The (010) surface of orthorhombic ordered W0.8Mo0.2 [Fmmm] (t_film = 6.7 Å) was studied in r2SCAN (remark: doubtful: it includes the strain energy of another functional's geometry), where its surface energy per unit area equals 3.53 J/m².
Within PBEsol, a (001) film of Al5Cu (approx. thickness: 13 Å, orientation: {111} (parent cubic basis), substitution: Mg for outermost Al) (remark: doubtful) is found to have an average DOS within approximately ±0.2 eV of the Fermi level of 0.360 states/eV per atom.
Within PET-MAD-S 1.6 (machine-learned potential), the (10-10) surface of hexagonal ZrCsBr3 [P63/mmc] (t_film = 6.9 Å) is found to have a surface energy per unit area of 0.11 J/m².
A substitutional hafnium impurity at the tungsten site in hexagonal ordered W0.4Mo0.6N [P-6m2] (Hf doping level: 25%) was studied in PBE, where its average DOS within approximately ±0.4 eV of the Fermi level equals 0.489 states/eV per atom.
The (100) surface of orthorhombic NbVO4 [Imm2] (t_film = 8.0 Å) was studied in PET-OMat-S (machine-learned potential), where its surface energy per unit area equals 0.42 J/m².
A neutral oxygen vacancy defect (10-fold site) in tetragonal ordered Hf0.75Zr0.25O2 [I-42m] (24 atoms per supercell, pure elements as reference) was studied in AM05 (remark: doubtful: it includes the strain energy of another functional's geometry), where its formation energy E_f equals 6.08 eV.
Ga substituting for Si (site 2 of 2) in LuSi2NbO8 [I-4m2] (1 in 6) was studied in PBEsol, where its unit-cell edge length a equals 6.596 Å, its lattice parameter c equals 6.032 Å, its mean dopant-site bond length (CN = 4) equals 1.808 Å and its ΔV_atom/V_atom equals 1.887 %.
A (10-10) film of GaTi2 (≈8 Å thick, Ga → Sn substitution at the outermost Ga sites) was studied in PBEsol, where its average DOS within approximately ±0.2 eV of the Fermi level equals 1.357 states/eV per atom, its spin polarisation near the Fermi level equals -4.66 % and its maximum local spin moment equals 0.078 μ_B.
Within HSE06+D3(BJ), the (10-11) surface of ilmenite-type sodium metaniobate [R-3] (t_film = 13.4 Å) is found to have a calculated direct gap Eg,dir of 5.475 eV. Experimentally, bulk NaNbO3 (Pbcm) has a smallest direct gap of 4.45 eV (295 K, spectroscopic ellipsometry).
δ-tungsten mononitride [P-6m2] was studied in PBE, where its mean atomic volume equals 10.4 Å3/atom. In experiments on it, the volume is 10.23 Å³/atom (diffraction).
A sheet of rhombohedral dibismuth tritelluride [R-3m] (2-layer slab) was studied in HSE06@PBE, where its ionization potential equals 5.08 eV. Measurements on Bi2Te3 (R-3m) find an ionisation energy of 5.3 eV (photoemission threshold).
BaSrSnPbO6 [F-43m] was studied in PBEsol, where its calculated Eg equals 0.00 eV.
Si substituting for Al in InGaAlAs3 [P3m1] (25% Si) was studied in PBEsol, where its calculated E_gap (HOMO-LUMO) equals 0.000 eV.
Ag substituting for Cu in Hf2AuCuSi4 [P-4m2] (1 in 4) was studied in PBEsol, where its ΔE_sub equals 0.82 eV.
A sheet of BiSbSeTe2 [R3m] (2 layers) was studied in LDA (remark: doubtful), where its EA equals 4.24 eV.
Within r2SCAN+rVV10, trigonal ordered MoS0.25Se0.25Te1.5 [P3m1] is found to have a unit-cell edge length a of 3.466 Å and a lattice parameter c of 27.67 Å.